Simulation summary

formula & space group & case & experiment & functional & remark & result \\
\hline
YCrIr3B & P6/mmm, no. 191 & - & - & PBE & - & net magnetic moment 0.00 μB/atom \\
Cr2Tl & I4/mmm, no. 139 & -1.5% biaxial strain in the (001) plane & - & PBEsol & - & lowest optical phonon at the zone centre (negative if imaginary) 118.1 cm⁻¹ \\
InAsAl2N4 & P-42m, no. 111 & - & - & PBEsol & doubtful & formation energy -0.36 eV/atom \\
cubic perovskite PbSnO3 & Pm-3m & - & PbSnO3 (Fd-3m): volume 15.39 Å³/atom (diffraction) & r2SCAN & - & volume 13.5 Å³/atom \\